Calculated properties

cubic AgBiSn (F-43m) was studied in rSCAN, where its density of states within about 0.2 eV of the Fermi energy equals 0.329 states/eV per atom and its average Fermi velocity equals 5.993 10⁵ m/s.
TaNbMo (Imma) (on the lattice of ZrNbMo) was studied in HSEsol, where its density of states within about 0.2 eV of the Fermi energy equals 0.365 states/eV per atom.
Na2CdSbH (P4/mmm) was studied in r²SCAN, where its density of states within about 0.2 eV of the Fermi energy equals 0.141 states/eV per atom.
Within BLYP, tetragonal NbO6Sr2Ti (I4/m) (under uniaxial strain of +1% in the [110] direction) is found to have a density of states within about 0.2 eV of the Fermi energy of 0.225 states/eV per atom.
Within HISS, monoclinic ordered ZnGa0.5Al0.5 (C2/m) (at 16 GPa) is found to have a density of states within about 0.2 eV of the Fermi energy of 0.240 states/eV per atom and an average Fermi velocity of 15.88 10⁵ m/s.
ScZrZn6 (P-6m2) was studied in r²SCAN, where its density of states within about 0.2 eV of the Fermi energy equals 0.372 states/eV per atom.
Within r²SCAN, FeAl (Imma) (at 2 GPa) is found to have a density of states within about 0.2 eV of the Fermi energy of 0.536 states/eV per atom, an average Fermi velocity of 4.065 10⁵ m/s, a spin polarisation in the vicinity of the Fermi level of -50.15 % and a maximum atom-resolved spin moment of 2.387 μ_B. Experimentally, FeAl (Pm-3m) at ambient pressure has an ordered moment of 0 μB (for Fe).
tetragonal BaPtSiSn2 (I4mm) was studied in r²SCAN, where its density of states within about 0.2 eV of the Fermi energy equals 0.291 states/eV per atom.
SnSi4C (Imm2) was studied in HSE06, where its density of states within about 0.2 eV of the Fermi energy equals 0.048 states/eV per atom.
tetragonal CaGa6Ni (P4/mmm) (keeping the CaAuGa6 lattice) was studied in PBEsol, where its density of states within about 0.2 eV of the Fermi energy equals 0.387 states/eV per atom.
tetragonal SrZn2 (P4/nmm) (keeping the SrAl2 lattice) was studied in r2SCAN+D3(BJ), where its density of states within about 0.2 eV of the Fermi energy equals 0.643 states/eV per atom.
tetragonal NPdSc3 (I4/mcm) (keeping the Sc3PdO lattice) was studied in PBEsol, where its density of states within about 0.2 eV of the Fermi energy equals 1.061 states/eV per atom.
Within OFR2, tetragonal LaRh2TiZn (I-4m2) (keeping the LaTiPt2Zn lattice) is found to have a density of states within about 0.2 eV of the Fermi energy of 0.699 states/eV per atom.
Within HSEsol, rhombohedral CHf2Mg (R-3m) is found to have a density of states within about 0.2 eV of the Fermi energy of 0.350 states/eV per atom and an average Fermi velocity of 4.529 10⁵ m/s.
orthorhombic FeMnPt (Imm2) was studied in optB88-vdW (remark: not the ground state), where its density of states within about 0.2 eV of the Fermi energy equals 1.328 states/eV per atom, its average Fermi velocity equals 2.769 10⁵ m/s, its spin polarisation in the vicinity of the Fermi level equals 16.65 % and its maximum atom-resolved spin moment equals 2.868 μ_B.
Within HSE12+SOC, hexagonal AsCNbTi (P6_3mc) is found to have a density of states within about 0.2 eV of the Fermi energy of 0.172 states/eV per atom.
monoclinic CN2NbTa2 (Cm) was studied in HSE06, where its density of states within about 0.2 eV of the Fermi energy equals 0.386 states/eV per atom.
LaPt3Al2 (P6/mmm) (+4.5% shear strain between [0001] and [11-20]) was studied in HSE12s, where its density of states within about 0.2 eV of the Fermi energy equals 0.305 states/eV per atom, its strain-induced change in total energy equals 8.657 meV per atom and its shear component of the stress tensor equals 3.381 GPa.
cubic AlCo4Nb (F-43m) (uniaxial [001] strain of +1.5%, laterally clamped) was studied in LDA, where its density of states within about 0.2 eV of the Fermi energy equals 1.189 states/eV per atom, its strain-induced change in total energy equals 2.747 meV per atom and its applied uniaxial stress (σ > 0 for tension) equals 5.243 GPa.
HfSnS2Te2 (P3m1) was studied in optB88-vdW, where its density of states within about 0.2 eV of the Fermi energy equals 0.285 states/eV per atom.
cubic Mo3Pb (Pm-3n) was studied in r2SCAN+rVV10, where its density of states within about 0.2 eV of the Fermi energy equals 0.611 states/eV per atom.
Within HSE06, VPd2Zn (P4/mmm) is found to have a density of states within about 0.2 eV of the Fermi energy of 0.387 states/eV per atom, an average Fermi velocity of 5.646 10⁵ m/s, a G_Hill of 80.90 GPa, an aggregate Young's modulus Y (VRH) of 211.0 GPa, a single-crystal elastic constant C11 of 338.1 GPa and a single-crystal elastic constant C12 of 73.51 GPa.
Within BEEF-vdW, tetragonal GaGe2NiSr (I4mm) (keeping the SrNiSnGe2 lattice) is found to have a density of states within about 0.2 eV of the Fermi energy of 0.391 states/eV per atom.
V4CN3 (Pmm2) was studied in HSE06, where its density of states within about 0.2 eV of the Fermi energy equals 0.436 states/eV per atom.